Calculated properties

rev-vdW-DF2 run on O2Ta (I41/amd), (110) surface, thickness t = 7.1 Å finished: γ_surf = 2.1 J/m^2
GGA-PBE run on BiSb3 (R3m), (11-20) surface, 6.6 Å film finished: ionisation energy = 4.3 eV
MACE-MPA-0 (machine-learned potential) run on ordered Hf0.8Ti0.2C (C2/m), Sc_Hf (site 2 of 2), 1-in-12 replacement finished: ΔE_sub = 1.1 eV
rev-vdW-DF2 run on MoS2Te2Ti (P3m1), Sb_S (next to 3 Mo), 1-in-8 replacement finished: ΔE_sub = 1.9 eV
rev-vdW-DF2 run on TaW3S6Te2 (P3m1), Sb substituting for Te (next to 3 W), 25% Sb finished: a = 3.234 angstrom, cell parameter along the c axis = 26.07 angstrom, avg. dopant–NN distance (3 neighbors) = 2.878 angstrom, volume change per atom = -0.844 %
SCAN run on MoN (P63/mmc) finished: D(E) averaged from about 0.4 eV below to about 0.4 eV above E_F = 0.386 states/eV per atom
RPBE run on F6Li2Sn (P-31m), (10-10) surface, thickness t = 17.5 Å finished: CBM depth below vacuum = 4.1 eV
r2SCAN+rVV10 run on NbS3SeSn (P3m1), Cl_S (site 1 of 3), 16.7% Cl doping finished: D(E) averaged from about 0.4 eV below to about 0.4 eV above E_F = 0.354 states/eV per atom
GGA-PBEsol run on ScSn3 (P63/mmc), neutral Sc-on-Sn antisite, 24-atom cell finished: D(E) averaged from about 0.4 eV below to about 0.4 eV above E_F = 0.599 states/eV per atom
SevenNet-0 (machine-learned potential) run on CdO6Zn5 (P3m1) finished: bulk modulus B = 124 GPa
LDA run on FeSbV (F-43m), (110) surface, thickness t = 8.2 Å (remark: doubtful: it includes the strain energy of another functional's geometry) finished: γ_surf = 2.3 J/m^2
MACE-MPA-0 (machine-learned potential) run on ZrHfCN (R3m), neutral C vacancy, 28-atom cell, from the pure elements finished: energy of formation = 1.9 eV
SCAN run on S8Sn3Ti (R-3m) (remark: doubtful: it includes the strain energy of another functional's geometry) finished: formation energy = -0.7 eV per atom
RPBE run on C2SiTi (P63mc), (11-20) surface, thickness t = 6.4 Å finished: CBM depth below vacuum = 3.0 eV
PET-OMat-S (machine-learned potential) run on CdNb2O7Zn (C2) finished: bulk modulus B = 77 GPa
GGA-PBEsol run on NdO (Fm-3m) (remark: doubtful) finished: D(E) averaged from about 0.2 eV below to about 0.2 eV above E_F = 2.960 states/eV per atom, spin polarisation in the vicinity of the Fermi level = 90.85 %
GGA-PBE run on rhombohedral Sb (R-3m), (11-20) surface, 6.6 Å film finished: average nearest-neighbor distance = 2.805 angstrom, film thickness measured between the outermost atomic centers = 4.094 angstrom, shortest interatomic distance d_min = 2.701 angstrom
SevenNet-l3i5 (machine-learned potential) run on Br5ClK2W (I4mm) finished: volume per atom = 33 A^3/atom
GGA-PBEsol run on GaLiS2 (P-3m1), Cl_S, 1-in-18 replacement finished: calculated largest E_g near the Fermi energy = 1.415 eV, calculated HOMO-LUMO energy gap ΔE_HL = 0.000 eV; vs measured: undoped GaLiS2 (orthorhombic Pna21): band gap 4.15 eV (single crystal, optical absorption)
PBE0@PBE run on ordered Mg0.5Cd0.5Se (I-42d), (110) surface, thickness t = 10.6 Å finished: CBM depth below vacuum = 3.5 eV
WC run on Co3Fe3Ge2LiSi2 (R3m) (remark: doubtful: it includes the strain energy of another functional's geometry) finished: mixing enthalpy with respect to R3m LiCo3Fe3Ge4 and R3m LiCo3Fe3Si4 = 7.333 meV atom⁻¹
r²SCAN run on antifluorite K2Te, (111) surface, thickness t = 14.3 Å finished: γ_surf = 0.2 J/m^2
PBEsol+D3(BJ) run on Li3Mg2 (C2/m), (110) surface, thickness t = 9.1 Å finished: WF = 3.3 eV
r²SCAN run on ordered Sr0.75Ca0.25Mg2 (P3m1) (remark: doubtful: it includes the strain energy of another functional's geometry) finished: mixing enthalpy with respect to P63/mmc CaMg2 and P63/mmc SrMg2 = 3.124 meV atom⁻¹
LDA run on MnP-type GePt (remark: doubtful: it includes the strain energy of another functional's geometry) finished: formation energy = -0.5 eV per atom; vs measured: formation enthalpy -90.79 kJ/mol (direct synthesis calorimetry)
GGA-PBEsol run on MoTaW, (100)-oriented slab, ~8 Å thick, indexed on the ordered crystal's axes finished: calculated energy band gap = 0.0 eV
GGA-PBEsol run on CTi2Zr (P63/mmc), (11-20) surface, thickness t = 7.6 Å finished: D(E) averaged from about 0.2 eV below to about 0.2 eV above E_F = 0.951 states/eV per atom
GGA-PBE run on ordered Ba0.5Sr0.5Si2 (C2221) finished: bulk modulus B = 55 GPa
optB88-vdW run on Ge2Pd2Sr (I4/mmm), (100) surface, thickness t = 4.4 Å finished: WF = 3.8 eV
GGA-PBE run on IrO4Ti (Cmmm), (010) surface, thickness t = 13.1 Å finished: γ_surf = 0.8 J/m^2
MACE-MPA-0 (machine-learned potential) run on NbO5Ta (P21/m), V_O^{0} (site 3 of 4), 28-atom cell, μ_i = μ_i(pure element) (remark: doubtful) finished: energy of formation = 5.4 eV
WC run on GeSb2SeTe3 (R3m), sheet, 1 layer (remark: doubtful: the k-points may have missed a band edge, or a crossing of bands) finished: CBM depth below vacuum = 3.9 eV